Hf2Si in I4/mcm by RPBE + defect scattering theory (remark: not checked against measurements) → residual resistivity per at.% excess Hf in the dilute limit, with Si vacancies as the compensating defect 31.7 μΩ cm, residual resistivity per at.% excess Si in the dilute limit, with Si_Hf antisite defects 26.8 μΩ cm
gas-phase dissociative electron attachment e⁻ + Hf(MeCp)Me(OMe) → Hf(MeCp)(OMe) + CH3⁻ by ωB97M-V//ωB97X-D3(BJ) (remark: not checked against measurements; spin-contaminated) → thermochemical threshold at 0 K 3.00 eV
Ca6Cu2Sn7 in C2/m, r2SCAN structure, axes b < c < a by LAK → product of bulk resistivity and electron mean free path ρ_0λ (constant λ, conductivity averaged over directions) 29.8 ×10⁻¹⁶ Ω m²
Ir1 Si1 (001) surface in Pnma, outer planes as cut: Ir/Ir/Si/Si at depths of 0.0/0.6/1.4/2.3 Å, axes: 5.6 × 3.3 × 6.3 Å by r²SCAN+rVV10//rev-vdW-DF2 (remark: not checked against measurements) → WF 4.87 eV [lab value: Ir1 Si1 (Pnma): work function = 5.08 eV (photoemission in UHV)]
an O vacancy near the interface of Al2O3 on Al0.25Ga0.75N(0001), 0.8 Å into the amorphous Al2O3 from interface 1, the Ga face, (0001), of Al0.25Ga0.75N against Al2O3, at a site bonded to 2 Al + 1 Ga, Fermi level at the VBM of Al0.25Ga0.75N, against O2 molecules by HSE06 hybrid DFT (remark: one site in one model; not checked against measurements) → E^f (q = +1) 2.94 eV, E^f (q = 0) 5.26 eV
*Mo(C6H6)(NH2) → *Mo(C6H6) + *NH2 on β-Mo2N(001) (Mo/N-terminated) by rev-vdW-DF2 (remark: this method missed its lab check) → E_a from the adsorbed reactant 0.71 eV
polar orthorhombic (Pca21) ZrO2 with Ca on 3.12% of the cation sites and compensating vacancies on 1.56% of the O sites, clamped to the polar phase's (001) plane at +1% biaxial strain, in its own lowest orientation, one quasi-random Zr31CaO63 cell by r²SCAN+rVV10 → effective coordination of Ca atoms 5.9, mean bond length around Ca 2.307 angstrom, effective coordination of Zr atoms 6.6, mean bond length around Zr 2.146 angstrom, effective coordination of O atoms 3.4, mean bond length around O 2.147 angstrom
Ir(111)-(2×2) with 0.25 ML of O in fcc sites, B atom (bonded to 3 F, and to O of the surface) of intact adsorbed BF3, adsorbate coverage of 0.98 per nm² by RPBE ΔSCF on r²SCAN+rVV10 geometries (remark: not checked against measurements; a bond of the surface opens) → B 1s BE shift from B with 3 bonded F neighbors in BF3 vapor (WF of the adsorbate-free surface added) -4.71 eV
monoclinic ZrO2 in P2_1/c, V_{O}–Si_{Zr} pair, O site (4 × Zr, 2.15–2.27 Å) + O site (3 × Zr, 2.05–2.16 Å), q = +2 by r2SCAN meta-GGA → q_Bader(Zr) for one atom 2.9 Å from the defect center 2.65 e, q_Bader(O) for one atom 3.0 Å from the defect center -1.32 e, O Bader charge averaged over 2 atoms located 3.1 Å from the center of the defect -1.37 e, q_Bader(Zr) for one atom 3.2 Å from the defect center 2.65 e, q_Bader(Zr) for one atom 3.4 Å from the defect center 2.63 e, O Bader charge averaged over 3 atoms located 3.5 Å from the center of the defect -1.31 e
ZnO:Se (P6_3mc, N_Se = 5.9×10²⁰ cm⁻³, substitutional on 1.39% of the O sublattice), regularly spaced neutral dopants, constrained to the pristine r2SCAN cell, no SO coupling by r2SCAN meta-GGA (remark: not checked against measurements) → ΔE_VBM (doped minus undoped, host cores aligned) 0.038 eV, retained spectral weight at the valence band maximum (VBM) 93 %, Se share of the VB edge 8.8 %, E_C(doped) − E_C(undoped) with the host cores aligned 0.048 eV, spectral weight retained by the conduction band edge 98 %, atom-projected weight of Se at the conduction band edge E_C 0.7 %
an isolated pair of neutral Kr and Rb atoms, lowest electronic state found, positive if the Rb end is positive by scalar-relativistic r²SCAN → dipole moment μ at an interatomic distance of 1.3 Å -0.74 D, dipole moment μ at an interatomic distance of 1.4 Å -0.23 D, dipole moment μ at an interatomic distance of 1.5 Å 0.10 D, dipole moment μ at an interatomic distance of 1.6 Å 0.42 D, dipole moment μ at an interatomic distance of 1.8 Å 0.52 D, dipole moment μ at an interatomic distance of 2 Å 0.10 D
amorphous Si3N4 with 4.3×10¹⁴ cm⁻² NH2 and 4.3×10¹⁴ cm⁻² NH, Mo(CO)6 adsorbed on a full inhibitor layer of butyltrihydroxysilane (bound by Si(nBu)(OH)3 + NH2* → SiC4H11O3* + NH3; 3.4 per nm²), less one molecule per cell,, 10 Pa gas pressure, 1.16 nm² cell by transition-state theory on optB88-vdW//r²SCAN+rVV10 (remark: not checked against measurements; one patch of a glass that a learned potential made; the reference layer relaxed to a lower form; the slab has a lower form; with estimated vibrations) → log10(equilibrium coverage) of the molecularly adsorbed species at 250 °C, as a fraction of sites and with reactions neglected -2.7
w-GaN with 6.25% O on the anion sublattice and 2.08% compensating vacancies on the cation sublattice, Ga47N45O3 supercell, zero stress by HSE06 hybrid DFT (remark: not checked against measurements) → lattice parameter a 3.186 angstrom, c-axis lattice constant 5.171 angstrom
surface reaction ZnF(ads) → Zn(ads) + F(ads) on Rh(111) by RPBE//rev-vdW-DF2 → E_a from the adsorbed reactant 0.94 eV
monoclinic Ga2O3, Pt_{Ga}, Ga_oct site, charge state +1, n_def = 1 × 10²⁰ cm⁻³, scattering by free carriers not included by r²SCAN + T-matrix and Boltzmann transport (remark: this method missed its lab check on dopants that give free carriers; the longest shear waves are probably too slow) → average inverse relaxation time for phonon-defect scattering at 1 THz (mass term only) 0.31 ns⁻¹
LiNbO3-type LiTaO3, Cl_{i} by DD-RSH-CAM (remark: a lower state may be missing; a further charge may be stable; this method missed its lab check) → maximum stable charge state 5 e, minimum stable charge state -1 e
Ni(Me-amd) adsorbed on Al/Ni-terminated NiAl(110) precovered with 5.3 Al(CH3) per nm², 0.94 nm² cell, Me-amd: N,N'-dimethylacetamidinate by rev-vdW-DF2 (remark: an adsorbed state may be short-lived) → net QTAIM charge on the adsorbate -2.16 e, ΔWF on adsorption -0.45 eV, wavenumber of the stiffest harmonic adsorbate mode 3063 1/cm
single gas-phase pair of neutral Li and Al atoms, lowest-energy state found, classical scattering from the repulsive branch, as a function of c.m. collision energy by scalar-relativistic LDA (remark: not checked against measurements) → σ_MT(E = 100 eV) 1.32 Å², σ_MT(E = 300 eV) 0.621 Å², σ_MT(E = 1000 eV) 0.201 Å², σ_MT(E = 3000 eV) 0.0607 Å²
an isolated pair of neutral Tl and Bi atoms, lowest electronic state found, spin-unrestricted by scalar-relativistic r²SCAN → N_α − N_β at R = 1.8 Å 0.00, N_α − N_β at R = 2 Å 0.00, N_α − N_β at R = 2.2 Å 2, N_α − N_β at R = 2.4 Å 2, N_α − N_β at R = 2.6 Å 2
As1 In1 in F-43m, interstitial He at the (110) antiphase boundary, after in-plane rigid-body translation from the ideal configuration, in the 0 charge state by r2SCAN meta-GGA (remark: not checked against measurements) → minimum segregation energy over the fault sites (E_seg < 0 when bound) -0.006 eV, ΔE_seg (most favorable site near the fault, negative = segregation favored) -0.036 eV
a-InGaZnO4 obtained at a quenching rate of 270 K ps⁻¹, O atom (bonded to 1 In, 1 Ga and 2 Zn; 2.97 Å from the defect) at interstitial H (charge -1; as H on metal; nearest metals Ga at 1.7 Å, In at 2.3 Å, Ga at 2.5 Å, Ga at 2.6 Å and Zn at 3.1 Å) by r2SCAN meta-GGA (remark: such values missed their lab check; a learned potential made the glass; usually not the lowest form at this charge) → ¹⁷O quadrupole coupling constant (C_Q) 2.32 MHz, electric-field-gradient (EFG) asymmetry η 0.89
SiH3F adsorbed on Mo(111) by optB88-vdW//rev-vdW-DF2 (remark: the same calculation in rev-vdW-DF2 missed its lab check; some starts fell apart, so it may be short-lived) → adsorption energy ΔE_ads (exothermic negative) -1.39 eV, formation energy relative to HF(g), SiH4(g) and H2(g) -2.56 eV
substrate-free brookite-type TiO2 film ((001) orientation, 2 cation layers), hkl relative to a 9.2 Å × 5.4 Å × 5.1 Å cell, unpassivated by PBEsol on r²SCAN+rVV10 geometries (remark: not checked against measurements; the film left that phase as it relaxed, and what it became depends on the search; these methods wrongly put other TiO2 phases below rutile) → formation energy from the bulk rutile polymorph (P42/mnm) 444.3 meV per cation
otherwise H-covered 4H-SiC(0001), reaction SiH2(g) + CH3* → CH2(SiH3)* (insertion in a surface bond) at a surface Si atom, H on an adjacent Si, 0.98 nm² surface cell by ωB97M-V//r²SCAN+rVV10 with a CCSD(T) cluster correction (remark: not checked against measurements) → activation barrier relative to the adsorbed state 0.96 eV, activation energy for the back reaction 3.07 eV